Within HSE, the (11-20) surface of Al2AsSb [R3m] (6.3 Å film) is found to have a calculated band gap of 0.7 eV.
Neutral Ti_Zr in ZrTiN [Pmn2_1, #31] (simulation box of 24 atoms) was studied in r2SCAN+rVV10, where its DOS near E_F (about ±0.4 eV) equals 0.490 states/eV per atom.
Within LDA, a free-standing 2D crystal of SnO2 [P6_3mc, #186] (thickness of 2 layers) (remark: doubtful) is found to have an EA of 6.7 eV. Measurements on SnO2 (P42/mnm) find an electron affinity of 4.5 eV.
Within rev-vdW-DF2, a free-standing 2D crystal of ordered PbSnSe2.5S0.5 (remark: doubtful) is found to have a work function of 6.2 eV.
The (10-10) face of wurtzite BN (film thickness 13.2 Å) was studied in GGA-PBE (remark: doubtful: it includes the strain energy of another functional's geometry), where its surface energy equals 2.0 J/m^2.
Fe4Ni [Fmmm, #69] was studied in GGA-PBE, where its volume equals 12 Å3/atom.
Within rev-vdW-DF2, a free-standing 2D crystal of SnCuO2 [Cm, #8] (1 ML) is found to have a mean nearest-neighbour (NN) spacing of 1.962 Å, a distance between the outermost atomic planes of 6.405 Å, a cell length a of 4.201 Å and a lattice parameter b of 5.888 Å.
α-Sn was studied in BLYP, where its calculated band gap equals 0.0 eV. Experimentally, it has a band gap of 0.0 eV (α, 0 K).
A free-standing 2D crystal of ordered Na0.5Li0.5NbBr6 [Pc, #7] (thickness of 2 layers) was studied in GGA-PBE (remark: doubtful), where its m_e* equals 1.65 m_e.
The (110) face of GaP (film thickness 3.9 Å) was studied in GGA-PBEsol, where its EA equals 3.8 eV. As measured, it has an electron affinity of 3.45 eV (single crystal, (110) face, cleaved surface, approximate preliminary value, photoemission).
HfSn4S7Se3 [P1, #1] was studied in GGA-PBE, where its calculated maximum bandgap in the neighbourhood of the Fermi energy equals 0.535 eV and its calculated gap between the highest occupied and lowest unoccupied levels equals 0.535 eV.
A free-standing 2D crystal of In6Se5S [Cm, #8] (1 ML) was studied in PBE+D3(BJ), where its heat of formation equals -0.4 eV atom⁻¹.
CsMgF3 [Pm-3m] was studied in r²SCAN, where its calculated maximum bandgap in the neighbourhood of the Fermi energy equals 7.985 eV and its calculated gap between the highest occupied and lowest unoccupied levels equals 7.985 eV.
Within LDA, the (100) face of Cd3F2Br4 [I4/mmm, #139] (film thickness 7.9 Å) is found to have an EA of 4.7 eV.
In_Si (site 4 of 8) in GeSi2 [P1, #1] (1 of 16 replaced) was studied in GGA-PBE, where its cell length a equals 3.951 Å, its lattice parameter b equals 6.830 Å, its c equals 10.55 Å, its mean distance between the dopant and its 4 nearest neighbours equals 2.569 Å and its volume change per atom equals 2.589 %.
Within SevenNet-0 (machine-learned potential), hcp Y [P63/mmc] is found to have a volume of 33 Å3/atom. Experimentally, it has a volume of 33.01 Å³/atom (diffraction).